First-principles data

crystal, symmetry, system, experiment, theory, remark, result
Rh7Cd, "Fm-3m, no. 225", -, -, DFT-r2SCAN, -, Poisson's ratio (Voigt–Reuss–Hill average) 0.284; longitudinal wave velocity of the polycrystalline aggregate 5.839 km/s; vt (polycrystal) 3.206 km/s; elastic-constant Debye temperature TD 437.7 K
BaAg2GeSe3S, "Cm, no. 8", +1.5% equibiaxial strain in (010), -, DFT-PBEsol, -, cell volume per atom 25.5 Å3/atom
Sb6S2Se2Te5, "C2/m, no. 12", -, -, r²SCAN+D3(BJ), -, cell volume per atom 30.0 Å3/atom
MgCuAlTe3, "Cm, no. 8", -, -, DFT-PBEsol, -, theoretical minimum direct energy gap 0.898 eV
ZnSnSe3, "R-3, no. 148", -, -, MACE-MPA-0 (machine-learned potential), -, cell volume per atom 26.8 Å3/atom
Ba4SnBr10, "I4/m, no. 87", -, -, DFT-HSE06, -, formation energy from the elements -2.16 eV atom⁻¹
SrPd2SnP, I4mm, -, -, WC, -, density of electronic states g(E) within roughly 0.2 eV on either side of the Fermi level 0.461 states/eV per atom
Ni5Sn, "Cmmm, no. 65", +3% equibiaxial strain in (001), -, DFT-r2SCAN, -, d_max from Ni to its first coordination shell 2.695 Å; strain along the (001) plane normal -4.057 %
Y2Pt4ZnGa3, "P-4m2, no. 115", -, -, DFT (LDA), -, cell volume per atom 17.5 Å3/atom
Hg4SnSe2Te3, "R3m, no. 160", -, -, HSEsol, -, theoretical band gap Eg 0.00 eV
D022 TaPd3, -, -, volume 15.01 Å³/atom (diffraction), SevenNet-l3i5 (machine-learned potential), -, cell volume per atom 15.6 Å3/atom
HfZr2C2, P3m1, -, -, DFT-PBEsol, -, density of electronic states g(E) within roughly 0.2 eV on either side of the Fermi level 0.242 states/eV per atom
In3Ga3P2As4, "P3m1, no. 156", -, -, DFT-PBEsol, -, formation energy from the elements -0.24 eV atom⁻¹
BP (boron phosphide), "P4_2/mnm, no. 136", -, BP (F-43m): volume 11.68 Å³/atom (diffraction), DFT-HSE06, -, cell volume per atom 12.2 Å3/atom
NbMn4Co, F-43m, -, -, DFT-r2SCAN, doubtful, formation energy from the elements 0.20 eV atom⁻¹
La2SnBr2, "R-3m, no. 166", -, -, HSE06+D3, -, theoretical minimum direct energy gap 0.839 eV
ZnMgAsO4F, "C2/c, no. 15", -, -, DFT-PBEsol, -, electron band mass 0.35 m₀
TiCoCuZn, "F-43m, no. 216", -, -, DFT-PBEsol, -, elastic-constant Debye temperature TD 363.4 K
Ga4P3N, Pm-3m, -, -, BEEF-vdW, -, incompressibility 91 GPa
Be8CoIrAl2, "P-4m2, no. 115", pressurized to 6 GPa, -, DFT-r2SCAN, -, electron band mass 0.36 m₀
AsCl3, R-3, at 4 GPa, -, TASK, -, theoretical band gap Eg 4.29 eV
MnFe3PtNi3, Cm, +3.6% shear strain between [010] and [001], -, DFT-r2SCAN, not the ground state, density of electronic states g(E) within roughly 0.2 eV on either side of the Fermi level 0.868 states/eV per atom; spin polarization near EF -65.96 %; maximum spin magnetic moment on a single atom 3.704 Bohr magnetons
L12 AgCu3, -, -, -, rev-vdW-DF2, -, Poisson's ratio (Voigt–Reuss–Hill average) 0.349; longitudinal wave velocity of the polycrystalline aggregate 4.516 km/s; vt (polycrystal) 2.173 km/s; elastic-constant Debye temperature TD 308.1 K
Cd4HgSe2Te3, "R3m, no. 160", uniaxial strain ∥ [11-20]: +2.4%, -, Stillinger-Weber (force field), -, cell volume per atom 31.7 Å3/atom